Simulation summary

formula  symmetry  case  theory  remark  result  observed
orthorhombic C3H20N4Se10  Fmm2, no. 42  -  r2SCAN+rVV10  -  electron effective mass m* 0.99 m_e  -
cadmium dolomite (CdMgC2O6)  -  -  SevenNet-0 (machine-learned potential)  -  cell volume per atom 11 Å^3/atom  volume = 10.30 Å³/atom (diffraction)
tetragonal VRuCoGa  P4mm, no. 99  -  DFT (r2SCAN)  -  ΔH_f -0.4 eV per atom  -
KTaO3  Pm-3m  +1.5% shear strain between [110] and [001]  mBJ  -  calculated minimum direct band gap 4.196 eV  unstrained KTaO3 (Pm-3m): smallest direct gap = 4.15 eV (295 K, spectroscopic ellipsometry)
rhombohedral Ge4SSe2Te  R3m, no. 160  -  r2SCAN+rVV10+SOC  doubtful: the gap is so narrow that the bands may be inverted  hole effective mass (harmonic mean over directions) 0.306 m_e  -
monoclinic dibarium trisilicate (Ba2Si3O8)  P2_1, no. 4  under biaxial strain of -1.5% in the (001) plane  hybrid DFT (HSE06)  -  calculated minimum direct band gap 6.343 eV  -
monoclinic ScZr2NbC4  P2/m, no. 10  -  DFT (PBEsol)  -  cell volume per atom 12 Å^3/atom  -
tetragonal Pt5Ni2  I4/mmm, no. 139  under uniaxial strain of +1.5% in the [110] direction, other dimensions fixed  HISS  doubtful: the cells may be in different spin or electronic states, so their differences needn't come from the stated change  magnetic moment 0.6 μ_B/atom  -
rhombohedral SrB2PbS6  R-3, no. 148  -  BEEF-vdW  doubtful: the gap is so narrow that the bands may be inverted  electron effective mass m* 0.38 m_e  -
tetragonal CuAl8  I4/mmm, no. 139  in the NbAl8 lattice  LDA+SOC  -  density of states N(E) averaged over approximately E_F ± 0.2 eV 0.340 states/eV per atom  -
monoclinic La2Mn2Al2C  C2/m, no. 12  -  MS0  -  density of states N(E) averaged over approximately E_F ± 0.2 eV 0.631 states/eV per atom; electron spin polarization in an energy window around E_F 29.70 %; maximum local spin moment 3.471 Bohr magnetons  -
orthorhombic Y3In3Si  Imm2, no. 44  -  mBEEF  doubtful: it includes the strain energy of another functional's geometry  ΔH_f -0.6 eV per atom  -
tetragonal CaHgZnSi2  I-4m2, no. 119  -  DFT (PBEsol)  -  cell volume per atom 19 Å^3/atom  -
Nb2PdSe4  C2/m  -  DFT (r2SCAN)  -  cell volume per atom 20 Å^3/atom  -
Pt2PbSi2  P63/mmc  -  PET-MAD-S 1.6 (machine-learned potential)  -  cell volume per atom 18 Å^3/atom  -
Nb5WC3N3  P3m1  -1.5% biaxial strain in the (10-10) plane  DFT (PBEsol)  -  cell volume per atom 11 Å^3/atom  -
tetragonal CuGaSiTe4  I-4, no. 82  in the CuInSiTe4 lattice  hybrid DFT (HSE06)  -  B_0 26 GPa  -
TbNiC2  Amm2  -  DFT (r2SCAN)  -  cell volume per atom 12 Å^3/atom  -
Sn3S2Te  Immm  -  DFT (PBEsol)  -  ΔH_f -0.4 eV per atom  -
rhombohedral W7Co6  R-3m, no. 166  -  r2SCAN+SOC  -  density of states N(E) averaged over approximately E_F ± 0.4 eV 0.815 states/eV per atom  -
tetragonal YPt2Ni  P4/mmm, no. 123  -  BEEF-vdW  -  magnetic moment 0.1 μ_B/atom  -
6R-tantalum diselenide  -  under 3 GPa  rVV10  -  cell volume per atom 22 Å^3/atom  TaSe2 (P63/mmc) at ambient pressure: volume = 21.58 Å³/atom (diffraction)
rhombohedral cadmium metagermanate (CdGeO3)  R-3c, no. 167  under 10 GPa  rSCAN  -  hole effective mass (harmonic mean over directions) 1.913 m_e  -
monoclinic Sc3Au2Zn2Sn2  Cm, no. 8  -  DFT (r2SCAN)  -  ΔH_f -0.6 eV per atom  -
monoclinic In2MnZr2S6  C2/m, no. 12  -  DFT (PBEsol)  -  ΔH_f -1.0 eV per atom  -
hexagonal ZrAgZn  P-62m, no. 189  -  PET-MAD-S 1.6 (machine-learned potential)  without LO-TO splitting  highest Γ-point phonon frequency 201 cm-1  -
ZnAs2F12  P-1  -  r2SCAN+D3(BJ)  -  electron effective mass m* 0.75 m_e  -
Ba4Al6O12Te  I-43m  -  DFT (PBEsol)  -  ΔH_f -3.0 eV per atom  -
tetragonal V3WC4  P4/mmm, no. 123  -  DFT (LDA)  -  density of states N(E) averaged over approximately E_F ± 0.2 eV 0.543 states/eV per atom  -
cubic MgCdGe  F-43m, no. 216  +1.5% axial strain in the [111] direction  DFT (r2SCAN)  -  strain energy per atom 1.423 meV atom⁻¹; longitudinal stress in uniaxial tension (+) or compression (−) 1.385 GPa  -
TiRhAgAl  I-4m2  -  PET-OMat-S (machine-learned potential)  doubtful: the cell is unstable against strain in DFT  C11 137.0 GPa; C12 183.8 GPa; C13 114.8 GPa; C33 207.0 GPa; C44 19.56 GPa  -
orthorhombic AgGaSnSe4  Imma, no. 74  -  DFT (r2SCAN)  -  cell volume per atom 24 Å^3/atom  -